First-principles data

## Ag1 In2 Pt3 (P4/mmm)
r²SCAN results
remark: doubtful: two programs disagree under PBEsol
c: 11.20 Å

## Co3 Ni1 Pt1 (R3m), -1.5% uniaxial strain parallel to [010]
GGA-PBEsol results
c: 30.62 Å
ρ: 12.35 g/cm3
mean nearest-neighbour distance: 2.449 Å
minimum first-shell distance around Ni: 2.431 Å
longest Ni–X distance (X = first-shell neighbor): 2.653 Å
mean ε_trans: 0.414 %

## chalcopyrite CdSnP2 (I-42d), (100) biaxial strain, ε = -1%
HSE results
c: 11.47 Å
ρ: 4.821 g/cm3
mean nearest-neighbour distance: 2.525 Å
minimum first-shell distance around P: 2.507 Å
longest P–X distance (X = first-shell neighbor): 2.575 Å
out-of-plane strain normal to (100): 1.079 %
measured: unstrained CdSnP2 (I-42d): a = 5.9, c = 11.513 Å (X-ray diffraction); unstrained CdSnP2 (chalcopyrite, I-42d): density = 4.85 g/cm³ (298 K, X-ray)

## Ag1 Br3 Rb1 (I4/m), +1% uniaxial strain parallel to [100]
GGA-PBEsol results
c: 10.62 Å
ρ: 4.795 g/cm3
mean nearest-neighbour distance: 2.811 Å
minimum first-shell distance around Rb: 3.703 Å
longest Rb–X distance (X = first-shell neighbor): 3.812 Å
mean ε_trans: -0.397 %

## ScAuAl (P-62c), +1.6% biaxial strain in the (10-10) plane
GGA-PBEsol results
remark: doubtful: the k-mesh, or the interpolation on it, may be too coarse
c: 7.556 Å
minimum first-shell distance around Sc: 2.844 Å
longest Sc–X distance (X = first-shell neighbor): 3.222 Å
measured: unstrained ScAuAl (P-62c): a = 7.229, c = 7.242 Å (single crystal, 295 K, single-crystal X-ray diffraction)

## Al1 Cu2 Fe1 O4 (P-3m1), (10-10) biaxial strain, ε = +2%
GGA-PBEsol results
c: 11.60 Å
ρ: 5.679 g/cm3
mean nearest-neighbour distance: 1.882 Å
minimum first-shell distance around Fe: 1.926 Å
longest Fe–X distance (X = first-shell neighbor): 1.936 Å
out-of-plane strain normal to (10-10): -1.893 %

## Pd1 Ta1 (P4/nmm), -1% uniaxial strain parallel to [100]
r²SCAN results
c: 6.086 Å
ρ: 14.53 g/cm3
mean nearest-neighbour distance: 2.697 Å
minimum first-shell distance around Ta: 2.697 Å
longest Ta–X distance (X = first-shell neighbor): 3.313 Å
mean ε_trans: 0.433 %

## Al1 Li1 Se2 (Fdd2)
HSE results
c: 10.76 Å
ρ: 3.443 g/cm3
mean nearest-neighbour distance: 2.433 Å

## Ge1 Se1 Sn1 Te1 (R3m), (10-10) biaxial strain, ε = +1%
HSE results
c: 21.98 Å
ρ: 5.888 g/cm3
mean nearest-neighbour distance: 2.818 Å
minimum first-shell distance around Te: 2.823 Å
longest Te–X distance (X = first-shell neighbor): 2.844 Å
out-of-plane strain normal to (10-10): -0.681 %

## Nb5 Se4 (I4/m), (110) biaxial strain, ε = +1%
r²SCAN results
c: 3.483 Å
ρ: 7.511 g/cm3
mean nearest-neighbour distance: 2.644 Å
minimum first-shell distance around Se: 2.621 Å
longest Se–X distance (X = first-shell neighbor): 2.875 Å
out-of-plane strain normal to (110): -0.808 %
measured: unstrained Nb5 Se4 (Ti5Te4 type, I4/m): a = 9.871, c = 3.453 Å

## Cu1 Gd1 Si1 (P63/mmc), (10-10) biaxial strain, ε = -4.5%
GGA-PBEsol results
c: 7.204 Å
ρ: 7.963 g/cm3
mean nearest-neighbour distance: 2.525 Å
minimum first-shell distance around Cu: 2.327 Å
longest Cu–X distance (X = first-shell neighbor): 2.420 Å
out-of-plane strain normal to (10-10): 2.938 %

## Mn2 Pd1 Sc3 (P4/mmm)
GGA-PBEsol results
remark: doubtful
c: 9.286 Å

## Y6NiGe2 (P-62m), -1% biaxial strain in the (10-10) plane
r²SCAN results
c: 4.188 Å
ρ: 5.463 g/cm3
mean nearest-neighbour distance: 2.991 Å
minimum first-shell distance around Y: 2.881 Å
longest Y–X distance (X = first-shell neighbor): 3.515 Å
out-of-plane strain normal to (10-10): 1.174 %

## Cs1 Cu1 F6 (R-3), (10-10) biaxial strain, ε = +1%
HSE results
c: 8.049 Å
ρ: 3.541 g/cm3
mean nearest-neighbour distance: 1.929 Å
minimum first-shell distance around F: 1.752 Å
longest F–X distance (X = first-shell neighbor): 1.752 Å
out-of-plane strain normal to (10-10): -0.600 %

## Pd5Cu4 (I4/mmm), +1% biaxial strain in the (100) plane
r²SCAN results
c: 3.737 Å
ρ: 10.63 g/cm3
mean nearest-neighbour distance: 2.640 Å
minimum first-shell distance around Pd: 2.633 Å
longest Pd–X distance (X = first-shell neighbor): 2.837 Å
out-of-plane strain normal to (100): -0.975 %

## Sr3Ag2Zn2P4 (P-3m1), +1.2% biaxial strain in the (10-10) plane
r²SCAN results
c: 15.57 Å
ρ: 4.883 g/cm3
mean nearest-neighbour distance: 2.663 Å
minimum first-shell distance around Ag: 2.477 Å
longest Ag–X distance (X = first-shell neighbor): 2.486 Å
out-of-plane strain normal to (10-10): -0.701 %